With r2SCAN+rVV10, we obtain for LiY(BH4)4 (P-42m) a volume of 9.4 Å³ per atom.
Calculations on a random mixed crystal of MoP0.767C0.233 (P-6m2) with DFT-r2SCAN yield a volume of 13.5 Å³ per atom.
Calculations on Ti8CN4 (R-3m) with DFT-r2SCAN yield a volume of 11.7 Å³ per atom.
Calculations on AgMg3Cl8 (C2/m) with r2SCAN+rVV10 yield a volume of 22.5 Å³ per atom.
With DFT-r2SCAN, we obtain for a random mixed crystal of Sr4Ir0.75Pd0.25O6 (R-3c) a volume of 14.8 Å³ per atom.
As measured, BaFe2(P2O7)F2 (Pmmn) has a volume of 13.35 Å³/atom (diffraction). With r2SCAN+U, we obtain for BaFe2(P2O7)F2 (Pmmn) a volume of 13.4 Å³ per atom.
Calculations on a random alloy of CdGe0.375Si0.625P2 (I-42d) with DFT-r2SCAN yield a volume of 21.7 Å³ per atom.
With r2SCAN+rVV10, we obtain for Ag2CdSiTe4 (I-42m) a volume of 31.0 Å³ per atom.
With r2SCAN+U, we obtain for a random mixed crystal of GdSc0.5Ti0.5O3 (Pnma) a volume of 12.2 Å³ per atom.
Calculations on a random mixed crystal of Ti3VO7 (P1) with r2SCAN+U yield a volume of 10.6 Å³ per atom.
Measurements on C14H10MnN6Ni (C2/m) find a volume of 12.48 Å³/atom (153 K, diffraction). Calculations on C14H10MnN6Ni (C2/m) with r2SCAN+rVV10 yield a volume of 11.6 Å³ per atom.
Calculations on Ca2RhSi (R3m) with r2SCAN+rVV10 yield a volume of 27.4 Å³ per atom.
With r2SCAN+rVV10, we obtain for KNbOBr4 (C2) a volume of 27.1 Å³ per atom.
Calculations on a random mixed crystal of AgInS0.2Te1.8 (I-42d) with r2SCAN+rVV10 yield a volume of 32.4 Å³ per atom.
With DFT-r2SCAN, we obtain for a random mixed crystal of Mo0.062Hf0.938O2 (P2_1/c) a volume of 11.5 Å³ per atom.
With DFT-r2SCAN, we obtain for a random mixed crystal of Cr0.125Hf0.875O2 (P2_1/c) a volume of 11.3 Å³ per atom.
With r2SCAN+rVV10, we obtain for Cu2Te (C2/m) a volume of 18.7 Å³ per atom.
With r2SCAN+rVV10, we obtain for GdH2Br (R-3m) a volume of 16.1 Å³ per atom.
With r2SCAN+U, we obtain for a random alloy of CaV0.375Ti0.625O3 (Pnma) a volume of 11.0 Å³ per atom.
Calculations on Zr3ON (R-3) with DFT-r2SCAN yield a volume of 14.4 Å³ per atom.
Calculations on a random alloy of Al0.933B0.067N (P63mc) with DFT-r2SCAN yield a volume of 10.1 Å³ per atom.
With DFT-r2SCAN, we obtain for a random alloy of Be0.375Zn0.625SiN2 (Pna21) a volume of 9.6 Å³ per atom.
Calculations on a random alloy of LuV0.25Co0.75O3 (Pnma) with r2SCAN+U yield a volume of 10.3 Å³ per atom.
Experiment gives VMoO5 (P4/n) a volume of 13.30 Å³/atom (diffraction). Calculations on VMoO5 (P4/n) with r2SCAN+U+rVV10 yield a volume of 12.7 Å³ per atom.
In the lab, FeTe2O5Br (P21/c) shows a volume of 16.67 Å³/atom (291 K, diffraction). Calculations on FeTe2O5Br (P21/c) with r2SCAN+U+rVV10 yield a volume of 16.6 Å³ per atom.
With r2SCAN+rVV10, we obtain for a random mixed crystal of PtSeS (P-3m1) a volume of 20.1 Å³ per atom.
Calculations on wurtz-stannite Ag2CdGeS4 with DFT-r2SCAN yield a volume of 23.0 Å³ per atom.
With DFT-r2SCAN, we obtain for Hf3Co8Cu (R3m) a volume of 13.1 Å³ per atom.
With r2SCAN+rVV10, we obtain for Sr6IrCu (C2/m) a volume of 42.4 Å³ per atom.
Calculations on K2Pt(OH)6 (P-3) with r2SCAN+rVV10 yield a volume of 10.3 Å³ per atom.
Calculations on Ba6IrAu (C2/m) with r2SCAN+rVV10 yield a volume of 49.8 Å³ per atom.
Measurements on C18H12Lu2O14 (P-1) find a volume of 10.74 Å³/atom (295 K, diffraction). Calculations on C18H12Lu2O14 (P-1) with r2SCAN+rVV10 yield a volume of 10.4 Å³ per atom.